Crystal  Symmetry  Case  experiment  Method  Volume per atom [Å3/atom]
cubic CdS  F$\bar{4}$3m, no. 216  -  volume 24.81 Å³/atom (diffraction)  DFT-PBEsol  24.8
rhombohedral BaSi$_{2}$  R$\bar{3}$m, no. 166  -  BaSi2 (P-3m1): volume 25.20 Å³/atom (diffraction)  PET-OMAD-S (machine-learned potential)  26.5
trigonal MoSi$_{3}$C$_{4}$  P3m1, no. 156  -  -  rSCAN  10.9
cubic BAs  F$\bar{4}$3m, no. 216  -  volume 13.63 Å³/atom (diffraction)  DFT-PBEsol  13.6
Ga2ScInN4  P4mm  -  -  PET-OMAD-S (machine-learned potential)  10.8
fluorite-type LuH2  Fm-3m  at 2 GPa  LuH2 (Fm-3m) at ambient pressure: volume 10.62 Å³/atom (diffraction)  DFT (r2SCAN)  10.2
rhombohedral KO$_{3}$Br  R3m, no. 160  at 1.5 GPa  KO3Br (R3m) at ambient pressure: volume 16.95 Å³/atom (diffraction)  DFT (r2SCAN)  15.9
rock-salt CaO  Fm-3m  at 10 GPa  CaO (Fm-3m) at ambient pressure: volume 13.95 Å³/atom (298 K, diffraction)  rigid-ion Morse (force field)  12.7
ZrVSi2  P4/mmm  -  -  DFT (r2SCAN)  17.2
tetragonal WCo$_{2}$Ag  P4/mmm, no. 123  -  -  DFT (LDA)  12.5
tetragonal Ta$_{2}$NbC$_{3}$  I4/mmm, no. 139  -  -  DFT-PBE  11.2
wurtzite ZnS  P63mc  +3% biaxial strain in the (0001) plane  unstrained ZnS (P63mc): volume 19.81 Å³/atom (diffraction)  DFT-PBEsol  20.0
trigonal AgAuSn$_{2}$  P$\bar{3}$m1, no. 164  -  -  DFT-PBE  23.9
half-Heusler TiNiSn  -  at 5 GPa  TiNiSn (F-43m) at ambient pressure: volume 17.47 Å³/atom (diffraction)  MS2  16.4
cubic HfCu$_{2}$In  Fm$\bar{3}$m, no. 225  -  -  DFT-PBEsol  15.7
rock salt LaSb  Fm$\bar{3}$m, no. 225  -  volume 34.17 Å³/atom (diffraction)  SevenNet-l3i5 (machine-learned potential)  35.1
hexagonal MoB$_{2}$  P6$_{3}$/mmc, no. 194  -  MoB2 (P6/mmm): volume 8.36 Å³/atom (diffraction)  DFT-PBEsol  9.4
rock salt MgS  -  -  volume 17.61 Å³/atom (diffraction)  DFT (r2SCAN)  17.5
cubic Pd  Fm$\bar{3}$m, no. 225  -  volume 14.75 Å³/atom (diffraction)  DFT (r2SCAN)  14.9
hexagonal CaScSiH  P$\bar{6}$m2, no. 187  -  -  PET-MAD-S 1.6 (machine-learned potential)  19.4
MgO  Fm-3m  -  volume 9.35 Å³/atom (300 K, diffraction)  SevenNet-l3i5 (machine-learned potential)  9.6
AlNi  P-3m1  -  AlNi (Pm-3m): volume 11.96 Å³/atom (diffraction)  DFT-PBEsol  12.6
cubic Cu  Fm$\bar{3}$m, no. 225  -  volume 11.81 Å³/atom (diffraction)  DFT-PBEsol  11.3
orthorhombic SrSi  Cmcm, no. 63  -  volume 27.64 Å³/atom (diffraction)  DFT (r2SCAN)  27.7
trigonal WMoGeSi  P3m1, no. 156  -  -  DFT-PBEsol  15.1
BeHgS2  P-4m2  -  -  PET-OMAD-S (machine-learned potential)  19.0
rock salt ZrN  -  -  volume 11.99 Å³/atom (diffraction)  DFT (LDA)  11.6
half-Heusler HfNiSn  F$\bar{4}$3m, no. 216  -  volume 18.76 Å³/atom (diffraction)  DFT-PBEsol  18.3
rock salt KCl  -  -  volume 30.94 Å³/atom (diffraction)  DFT-PBE  32.5
K  Im-3m  +1% uniaxial strain along [110]  unstrained K (Im-3m): volume 71.77 Å³/atom (66 K, diffraction)  DFT-PBEsol  70.7
antifluorite Li2Se  Fm-3m  -  volume 18.05 Å³/atom (diffraction)  DFT-PBE  18.1
cristobalite-type BPO4  I-4  -  volume 10.38 Å³/atom (diffraction)  DFT (r2SCAN)  10.5